[PET-OMat-S (machine-learned potential)] tetragonal ZnCo₃Al₂ (No. 123): ΔHf = -0.41 eV per atom
[GGA-PBEsol] Rh4Ni (I4/m), at 2.5 GPa (remark: without LO-TO splitting): ω_max(Γ) = 244 1/cm
[PET-OMAD-S (machine-learned potential)] orthorhombic Ta₆AgPd₃ (No. 38), on the lattice of Ta6AgAu3 (remark: without LO-TO splitting): ω_max(Γ) = 169 1/cm
[vdW-DF-cx] monoclinic PtCuZn₄ (No. 12): electronic density of states near the Fermi level (within about 0.2 eV) = 0.299 states/eV per atom
[evGW@r²SCAN] rhombohedral CsAg₂YCl₆ (No. 148): calculated energy gap = 6.46 eV
[GGA-PBEsol] Sn3Ge2SiN8 (R3m), at 1.5 GPa: lowest optical phonon frequency at Γ (imaginary shown as negative) = 90.33 1/cm, isotropic average of the lattice thermal conductivity tensor at 300 K = 21.11 W m⁻¹ K⁻¹, lattice contribution to the thermal conductivity normal to the c axis at 300 K = 19.94 W m⁻¹ K⁻¹, κL,c(300 K) = 23.43 W m⁻¹ K⁻¹, average lattice thermal conductivity of the isotopically pure crystal at 300 K = 21.92 W m⁻¹ K⁻¹
[PBEsol+D4] B3 MgSe (remark: without LO-TO splitting): ω_max(Γ) = 277 1/cm
[r²SCAN] trigonal MgY₂S₃ (No. 164): unit-cell parameter a = 3.821 Å, c-axis length = 9.551 Å, ρ = 4.102 g cm⁻³, mean nearest-neighbor separation = 2.662 Å
[GGA-PBEsol] rhombohedral CaAl₂P₂ (No. 166): elastic modulus C44 = 42.29 GPa, Voigt-Reuss-Hill Poisson ratio ν_VRH = 0.232, polycrystalline P-wave velocity = 7.338 km/s, speed of sound (shear waves, polycrystal) = 4.338 km/s, ΘD (elastic) = 518.8 K
[PET-MAD-S 1.6+D3(BJ) (machine-learned potential)] cubic K₂PbZnF₆ (No. 225) (remark: without LO-TO splitting): ω_max(Γ) = 507 1/cm
[DFT-LDA] InGaSe2I2 (Cm): mean atomic volume = 31.1 Å³/atom
[DFT-LDA] 2H-NbS₂, +2% uniaxial strain along [11-20]: lowest optical phonon frequency at Γ (imaginary shown as negative) = 41.61 1/cm
[TASK] Ba2MgSe2Cl2 (I4/mmm): effective mass of electrons = 0.75 m_e
[r²SCAN] monoclinic Ba₂CaMgC₄O₁₂ (No. 6): ΔHf = -2.38 eV per atom
[SCAN] monoclinic Sc₂AsSe (No. 12): electronic density of states near the Fermi level (within about 0.4 eV) = 0.409 states/eV per atom
[HSE] orthorhombic Bi₂TiO₅ (No. 36): calculated energy gap = 3.87 eV
[AM05] cubic CrIr₃ (No. 221): ΔHf = -0.21 eV per atom
[Stillinger-Weber (force field)] rhombohedral ordered Zn₀.₂₅Hg₀.₇₅Te (No. 160): mean atomic volume = 32.2 Å³/atom
[r²SCAN] Ti2CN (Pmmn): room-temperature resistivity = 14.3 μΩ·cm
[r²SCAN] hexagonal LaZnSi (No. 187), +2% biaxial strain in the (0001) plane: (0001) out-of-plane strain = -1.253 %
[GGA-PBEsol] PtCuGa2 (I-4m2) (remark: without LO-TO splitting): ω_max(Γ) = 206 1/cm
[r²SCAN+rVV10] NbNi5 (F-43m): ΔHf = -0.17 eV per atom
[HSE] MoIr3 (P63/mmc), +2.4% biaxial strain in the (11-20) plane: mean atomic volume = 14.6 Å³/atom [experiment: unstrained MoIr3 (P63/mmc): volume = 14.29 Å³/atom (diffraction)]
[GGA-PBEsol] Nb8AsP7 (Cmm2), +1.6% biaxial strain in the (010) plane, other dimensions held (remark: without LO-TO splitting): ω_max(Γ) = 383 1/cm